Simulation summary

At the PBEsol level, rhombohedral NiPt [R3̄m] shows an average DOS within approximately ±0.2 eV of the Fermi level of 1.480 states/eV per atom, a mean Fermi speed of 3.329 10⁵ m/s, a spin polarization near the Fermi level of -63.40 % and a largest atomic spin magnetic moment of 0.791 Bohr magnetons. Experimentally, Ni0.5Pt0.5 (alloy, Fm-3m) has an ordered moment of 0.28 μB (for Ni, magnetic diffuse neutron scattering).
At the r2SCAN+SOC level, SnSi2C3 [P3m1] shows an average DOS within approximately ±0.2 eV of the Fermi level of 0.144 states/eV per atom.
At the PBEsol level, VWN2 [Imm2] shows an average DOS within approximately ±0.2 eV of the Fermi level of 0.518 states/eV per atom and a mean Fermi speed of 3.926 10⁵ m/s.
According to AM05, orthorhombic VSnO₄ [Cmmm] has an average DOS within approximately ±0.2 eV of the Fermi level of 0.386 states/eV per atom, a spin polarization near the Fermi level of 99.77 % and a largest atomic spin magnetic moment of 0.997 Bohr magnetons.
According to optB88-vdW, InVS2Se2 [P-6m2] has an average DOS within approximately ±0.2 eV of the Fermi level of 0.663 states/eV per atom, a spin polarization near the Fermi level of -34.92 % and a largest atomic spin magnetic moment of 0.596 Bohr magnetons.
According to LAK, δ2-molybdenum mononitride (-1.5% uniaxial strain along [1-100]) has an average DOS within approximately ±0.2 eV of the Fermi level of 0.463 states/eV per atom and a mean Fermi speed of 7.032 10⁵ m/s.
At the SCAN level, hexagonal titanium monoxide [P6̄m2] (remark: doubtful) shows an average DOS within approximately ±0.2 eV of the Fermi level of 0.024 states/eV per atom.
At the PBE level, orthorhombic AuGaSe₂ [I222] (on the lattice of TlGaSe2) (remark: doubtful) shows an average DOS within approximately ±0.2 eV of the Fermi level of 0.275 states/eV per atom.
According to AM05, rhombohedral CrNbC₂ [R3̄m] has an average DOS within approximately ±0.2 eV of the Fermi level of 0.620 states/eV per atom, a mean Fermi speed of 3.296 10⁵ m/s, a spin polarization near the Fermi level of 34.70 % and a largest atomic spin magnetic moment of 1.578 Bohr magnetons.
At the PBE level, orthorhombic Pt₃Zn₅ [Pmm2] (-0.75% biaxial strain in the (001) plane) shows an average DOS within approximately ±0.2 eV of the Fermi level of 0.325 states/eV per atom, an elastic strain energy of 1.189 meV atom⁻¹ and a ⟨σ_∥⟩ (tension positive) of -1.527 GPa.
At the PBEsol level, cubic Li₂TlPb [Fm3̄m] (on the lattice of Li2CdPb) (remark: doubtful) shows an average DOS within approximately ±0.2 eV of the Fermi level of 0.372 states/eV per atom and a mean Fermi speed of 11.52 10⁵ m/s.
At the r2SCAN level, SbAs [R3m] (+3% shear strain between [11-20] and [0001]) shows an average DOS within approximately ±0.2 eV of the Fermi level of 0.076 states/eV per atom, an elastic strain energy of 2.483 meV atom⁻¹ and a τ of 1.000 GPa.
At the PBEsol level, YPt2InP [P4/nmm] (at 15 GPa) shows an average DOS within approximately ±0.2 eV of the Fermi level of 0.511 states/eV per atom.
According to PBE, tetragonal LaRuSi₃ [I4mm] has an average DOS within approximately ±0.2 eV of the Fermi level of 0.381 states/eV per atom, a direction-averaged Drude plasma frequency of 4.121 eV, a bare in-plane plasma frequency ω_p,ab of 3.716 eV, an unscreened plasma frequency along c of 4.830 eV, a directionally averaged resistivity–mean free path product of 17.00 10⁻¹⁶ Ω m² and an in-plane ρλ product of 20.78 10⁻¹⁶ Ω m².
At the PBE level, orthorhombic ZrTa₂WC₄ [Cmmm] (+1% biaxial strain in the (010) plane) shows an average DOS within approximately ±0.2 eV of the Fermi level of 0.316 states/eV per atom, an elastic strain energy of 5.079 meV atom⁻¹ and a ⟨σ_∥⟩ (tension positive) of 7.393 GPa.
At the LDA level, a sheet of WAsBr (+1% biaxial strain in its plane) (remark: doubtful) shows an average DOS within approximately ±0.2 eV of the Fermi level of 0.279 states/eV per atom.
According to r2SCAN+SOC, hexagonal ThAu₂ [P6/mmm] has an average DOS within approximately ±0.2 eV of the Fermi level of 0.531 states/eV per atom and a mean Fermi speed of 4.922 10⁵ m/s.
According to PBE, tetragonal MoGeSi [I4mm] (+2% biaxial strain in the (001) plane, other dimensions held) (remark: doubtful) has an average DOS within approximately ±0.2 eV of the Fermi level of 0.133 states/eV per atom.
At the r2SCAN level, orthorhombic Bi₂RuTiO₆ [Pmm2] shows an average DOS within approximately ±0.2 eV of the Fermi level of 0.284 states/eV per atom.
At the r2SCAN level, tetragonal TaGeSi [I4mm] (+1.5% biaxial strain in the (001) plane) shows an average DOS within approximately ±0.2 eV of the Fermi level of 0.276 states/eV per atom and a mean Fermi speed of 8.132 10⁵ m/s.
According to PBE, rhombohedral In₂NAs [R3m] (+1.6% biaxial strain in the (0001) plane) has an average DOS within approximately ±0.2 eV of the Fermi level of 0.124 states/eV per atom, an elastic strain energy of 3.843 meV atom⁻¹ and a ⟨σ_∥⟩ (tension positive) of 1.827 GPa.
At the WC level, trigonal Al₂Cu [P3̄m1] (+3% biaxial strain in the (11-20) plane) shows an average DOS within approximately ±0.2 eV of the Fermi level of 0.254 states/eV per atom and a mean Fermi speed of 10.31 10⁵ m/s.
According to LDA, hexagonal RuCu [P6̄m2] has an average DOS within approximately ±0.2 eV of the Fermi level of 1.300 states/eV per atom and a mean Fermi speed of 3.533 10⁵ m/s.
At the LDA (VWN) level, hexagonal TiPdGe [P6̄2m] shows an average DOS within approximately ±0.2 eV of the Fermi level of 0.512 states/eV per atom.
At the PBE level, NiO [Fm-3m] (remark: doubtful) shows an average DOS within approximately ±0.2 eV of the Fermi level of 0.946 states/eV per atom, a mean Fermi speed of 4.121 10⁵ m/s, a VRH shear modulus G of 49.61 GPa, a VRH Young's modulus of 137.8 GPa, an elastic modulus C11 of 292.8 GPa and an elastic modulus C12 of 165.0 GPa. Experiment gives NiO (Fm-3m) a shear modulus of 84 GPa (298 K, fully dense), a Young's modulus of 231.9 GPa (single crystal, 298 K), a C11 of 334 GPa (read from graph) and a C12 of 125 GPa.
At the PBEsol level, ZrNbN2 [P-3m1] shows an average DOS within approximately ±0.2 eV of the Fermi level of 0.495 states/eV per atom and a mean Fermi speed of 4.055 10⁵ m/s.
According to PBEsol, cubic magnesium plumbide [Fm3̄m] has an average DOS within approximately ±0.2 eV of the Fermi level of 0.095 states/eV per atom.
According to PW91, tetragonal SrPd₂Ge₂ [I4/mmm] has an average DOS within approximately ±0.2 eV of the Fermi level of 0.555 states/eV per atom.
At the r2SCAN+SOC level, Pt3NiGeSi3 [Pm] (at 2.5 GPa) shows an average DOS within approximately ±0.2 eV of the Fermi level of 0.259 states/eV per atom.
At the PBE level, Sc2Ag5Al [R-3m] (-1% uniaxial strain along [11-20]) shows an average DOS within approximately ±0.2 eV of the Fermi level of 0.609 states/eV per atom, an elastic strain energy of 0.283 meV atom⁻¹ and a uniaxial stress σ (positive in tension) of -0.463 GPa.
According to rSCAN, TiVSi2 [Pmmm] has an average DOS within approximately ±0.2 eV of the Fermi level of 0.643 states/eV per atom.
At the r2SCAN level, rhombohedral V₃MoO₆ [R3] (remark: doubtful) shows an average DOS within approximately ±0.2 eV of the Fermi level of 0.479 states/eV per atom, a spin polarization near the Fermi level of 96.84 % and a largest atomic spin magnetic moment of 1.899 Bohr magnetons.